Calculated properties

Li3Ag2Cu [#38], -3% biaxial (001) strain at constant perpendicular cell length by r2SCAN+rVV10 => near-Fermi-level density of states (DOS, window half-width ≈ 0.2 eV) 0.298 states/eV per atom, strain-induced change in total energy 11.26 meV atom⁻¹, mean biaxial stress (tension positive) -4.283 GPa
α-elemental tin [#227] by DFT-r2SCAN => near-Fermi-level density of states (DOS, window half-width ≈ 0.2 eV) 0.030 states/eV per atom, arithmetic mean of the Voigt and Reuss shear moduli 25.10 GPa, Hill-averaged Young's modulus 61.60 GPa, elastic tensor component C11 61.30 GPa, elastic tensor component C12 25.75 GPa, elastic tensor component C44 31.63 GPa; vs lab value: C11 = 69 GPa (cubic, single crystal), C12 = 33 GPa (inelastic neutron scattering data), C44 = 36.2 GPa (semiconducting form); Sn (I41/amd): shear modulus = 20.8 GPa, Young's modulus = 45 GPa (293 K)
SrCaCo4As4 [#97] by vdW-DF3-opt2 => near-Fermi-level density of states (DOS, window half-width ≈ 0.2 eV) 0.457 states/eV per atom
FePd6Co [#123] by DFT-PBEsol => near-Fermi-level density of states (DOS, window half-width ≈ 0.2 eV) 1.329 states/eV per atom, spin polarisation near the Fermi level -61.83 %, maximum site-projected spin moment 3.197 μ_B, orbital moment of the most magnetic element 0.071 μ_B
LuAuSi [#187], +2.25% uniaxial deformation along [0001] by vdW-DF-cx => near-Fermi-level density of states (DOS, window half-width ≈ 0.2 eV) 0.333 states/eV per atom
CrAu3 [#221], +2% biaxial (001) strain at constant perpendicular cell length by DFT (LDA) => near-Fermi-level density of states (DOS, window half-width ≈ 0.2 eV) 0.516 states/eV per atom, mean Fermi velocity ⟨v_F⟩ 4.677 10⁵ m/s, spin polarisation near the Fermi level 5.58 %, maximum site-projected spin moment 3.783 μ_B, magnetocrystalline anisotropy energy (MAE, easy axis positive) -0.048 meV atom⁻¹, MAE density (easy axis if positive) -0.457 MJ/m³
CoSnBiSb [#6] by DFT (LDA) => near-Fermi-level density of states (DOS, window half-width ≈ 0.2 eV) 1.012 states/eV per atom, spin polarisation near the Fermi level -24.67 %, maximum site-projected spin moment 0.795 μ_B
Ni3Ga [#139] by DFT-HSE06 => near-Fermi-level density of states (DOS, window half-width ≈ 0.2 eV) 0.467 states/eV per atom, mean Fermi velocity ⟨v_F⟩ 4.619 10⁵ m/s
Y4AsSb3 [#65] by DFT (LDA) => near-Fermi-level density of states (DOS, window half-width ≈ 0.2 eV) 0.142 states/eV per atom
Ir2AgZn5 [I4/mmm], -1% uniaxial strain along [100] by DFT-PBEsol => near-Fermi-level density of states (DOS, window half-width ≈ 0.2 eV) 0.361 states/eV per atom, strain-induced change in total energy 0.901 meV atom⁻¹, uniaxial stress (tension positive) -2.114 GPa
copper germanium sulphide (Cu2GeS3) [#44], (001)-plane biaxial strain: +0.5% by DFT-r2SCAN => near-Fermi-level density of states (DOS, window half-width ≈ 0.2 eV) 0.065 states/eV per atom
Y2Au3Si [#25], (100)-plane biaxial strain: +1.5% by DFT-PBEsol => near-Fermi-level density of states (DOS, window half-width ≈ 0.2 eV) 0.479 states/eV per atom, mean biaxial stress (tension positive) 3.491 GPa
LaAu [#194], same cell size and shape as LaPt by DFT (LDA) => near-Fermi-level density of states (DOS, window half-width ≈ 0.2 eV) 1.209 states/eV per atom, mean Fermi velocity ⟨v_F⟩ 3.124 10⁵ m/s
Y4SeO2 [#166], +1% biaxial (11-20) strain at constant perpendicular cell length by r2SCAN+SOC => near-Fermi-level density of states (DOS, window half-width ≈ 0.2 eV) 0.432 states/eV per atom
Ni3P2 [#127], at 6 GPa by mBEEF => near-Fermi-level density of states (DOS, window half-width ≈ 0.2 eV) 0.246 states/eV per atom
Ta2Ir [#139], -2% uniaxial deformation along [001] by MN12-L => near-Fermi-level density of states (DOS, window half-width ≈ 0.2 eV) 1.005 states/eV per atom, mean Fermi velocity ⟨v_F⟩ 3.400 10⁵ m/s
GdPdSn [P-62m] by DFT-HSE06 => near-Fermi-level density of states (DOS, window half-width ≈ 0.2 eV) 0.269 states/eV per atom, spin polarisation near the Fermi level 1.10 %, arithmetic mean of the Voigt and Reuss shear moduli 49.13 GPa, Hill-averaged Young's modulus 126.4 GPa, elastic tensor component C11 162.1 GPa, elastic tensor component C12 57.73 GPa
Ca4AuO5 [#87] by PBEsol+D3 => near-Fermi-level density of states (DOS, window half-width ≈ 0.2 eV) 0.462 states/eV per atom
Pb2SnZnTe4 [#166] by DFT-HSE06 => near-Fermi-level density of states (DOS, window half-width ≈ 0.2 eV) 0.019 states/eV per atom
CoSn2 [I4/mcm], -2.25% uniaxial strain along [001], other dimensions held by optB88-vdW => near-Fermi-level density of states (DOS, window half-width ≈ 0.2 eV) 0.541 states/eV per atom, strain-induced change in total energy 4.714 meV atom⁻¹, uniaxial stress (tension positive) -3.966 GPa
TaPt6Sn [#123] by r2SCAN+rVV10 => near-Fermi-level density of states (DOS, window half-width ≈ 0.2 eV) 0.483 states/eV per atom
Mo3Mn2 [#123] by DFT-PBEsol => near-Fermi-level density of states (DOS, window half-width ≈ 0.2 eV) 1.293 states/eV per atom, spin polarisation near the Fermi level 41.75 %, maximum site-projected spin moment 1.033 μ_B
Co3CuNi2 [#156] by DFT-PBEsol => near-Fermi-level density of states (DOS, window half-width ≈ 0.2 eV) 1.002 states/eV per atom, spin polarisation near the Fermi level -66.86 %, maximum site-projected spin moment 1.620 μ_B
Fe8Ag [#139], (001)-plane biaxial strain: -1.2% by DFT-r2SCAN => near-Fermi-level density of states (DOS, window half-width ≈ 0.2 eV) 0.622 states/eV per atom, spin polarisation near the Fermi level -60.02 %, maximum site-projected spin moment 2.741 μ_B
La4CoBiSb [#38], +3% uniaxial deformation along [100] by DFT-r2SCAN => near-Fermi-level density of states (DOS, window half-width ≈ 0.2 eV) 0.671 states/eV per atom, strain-induced change in total energy 8.018 meV atom⁻¹, uniaxial stress (tension positive) 2.640 GPa
ScZr2In3 [#65] by DFT-PBEsol => near-Fermi-level density of states (DOS, window half-width ≈ 0.2 eV) 0.781 states/eV per atom
YFeIrSi2 [#119], (001)-plane biaxial strain: -2% by DFT-r2SCAN => near-Fermi-level density of states (DOS, window half-width ≈ 0.2 eV) 0.455 states/eV per atom, strain-induced change in total energy 13.98 meV atom⁻¹, mean biaxial stress (tension positive) -7.154 GPa
SrMg2Li6 [#71] by DFT-PBEsol => near-Fermi-level density of states (DOS, window half-width ≈ 0.2 eV) 0.620 states/eV per atom
Hf2VC2N [Imm2] by DFT-HSE06 => near-Fermi-level density of states (DOS, window half-width ≈ 0.2 eV) 0.296 states/eV per atom
V3Cr5 [P4/mmm] by DFT-PBEsol => near-Fermi-level density of states (DOS, window half-width ≈ 0.2 eV) 0.607 states/eV per atom
Zr2HfPdSi4 [#6], under uniaxial strain of +3.6% in the [100] direction, other dimensions fixed by DFT-r2SCAN => near-Fermi-level density of states (DOS, window half-width ≈ 0.2 eV) 0.501 states/eV per atom, strain-induced change in total energy 14.89 meV atom⁻¹, uniaxial stress (tension positive) 7.229 GPa
silver antimony ditelluride (AgSbTe2) [#65] by DFT-PBEsol => near-Fermi-level density of states (DOS, window half-width ≈ 0.2 eV) 0.410 states/eV per atom, mean Fermi velocity ⟨v_F⟩ 8.018 10⁵ m/s, ΔE relative to Amm2 6.75 meV atom⁻¹